Q: What does PBE+U give for NaSrCo2F7 (sodium strontium cobalt fluoride) [Imma]?
A: The magnetic moment per atom is 0.00 μ_B/atom.

In the lab, BaSrTi2O6 (alloy, Pm-3m) shows a smallest direct gap of 3.96 eV (film, optical transmittance).
Q: What does GLLB-SC give for BaSrTi2O6 (barium strontium titanium oxide) [P4/mmm] (+3% [001] uniaxial strain)?
A: The calculated smallest direct gap is 3.933 eV.

Task: estimate the LDA result for BePbF4 (beryllium lead fluoride) [Pnma] (remark: doubtful: it includes the strain energy of another functional's geometry).
Answer: heat of formation -2.92 eV/atom

Task: estimate the rigid-ion Morse (force field) result for Ba2ZrTiO6 (barium zirconium titanium oxide) [Amm2] (remark: doubtful).
Answer: volume 13.9 A^3/atom

Task: estimate the PBE+SOC result for a free-standing 2D crystal of CaHI.
Answer: conduction-band effective mass 0.46 m_e

Q: What does GGA-PBE give for the Ni-Ru compound NiRu [P4/mmm]?
A: The heat of formation is 0.15 eV/atom.

Task: estimate the PBE+D3(BJ) result for Al2AsSb [Pmn21].
Answer: mh* (harmonic average over directions) 0.338 m_e

Task: estimate the r²SCAN result for ordered Ge0.5Si0.5O2 [Imm2] (at 2.5 GPa).
Answer: longest Ge–neighbour distance in the first coordination sphere 1.734 Å and change in cell volume -6.283 %

Task: estimate the r²SCAN result for AlGa2P2As [P3m1] (remark: without LO-TO splitting).
Answer: highest phonon wavenumber at q = 0 (without LO–TO splitting) 429 cm⁻¹

Task: estimate the r²SCAN+D3(BJ) result for ScB5P6 [Amm2] (remark: doubtful: it includes the strain energy of another functional's geometry).
Answer: heat of formation 0.13 eV/atom

Q: What does PET-OMAD-S (machine-learned potential) give for MoSi2-type Pd2Hf ((001) plane strained biaxially by +1.6%) (remark: without LO-TO splitting)?
A: The highest phonon wavenumber at q = 0 (without LO–TO splitting) is 189 cm⁻¹.

Task: estimate the GGA-PBEsol result for W2MoSi6 (tungsten molybdenum silicide) [C222] ((100) plane strained biaxially by +0.8%).
Answer: volume 13.5 A^3/atom